Benchmark for TmTe (Fm-3m)

TO phonon. Calculations give 145 cm⁻¹ with PET-OMat, harmonic, on a structure that the potential relaxed and DFT didn't. In the lab it is 115 cm⁻¹ (IR reflectivity).

Bulk modulus. Calculations give 72 GPa with r²SCAN and 76 GPa with r2SCAN+rVV10. In the lab it is 46 GPa and 46.5 GPa (298 K).

Volume. Calculations give 27.32 Å³/atom with r2SCAN+rVV10 and 27.75 Å³/atom with r²SCAN. Experiment gives 27.57 Å³/atom (diffraction), 27.67 Å³/atom (diffraction), 31.95 Å³/atom (diffraction) and 31.82 Å³/atom (diffraction).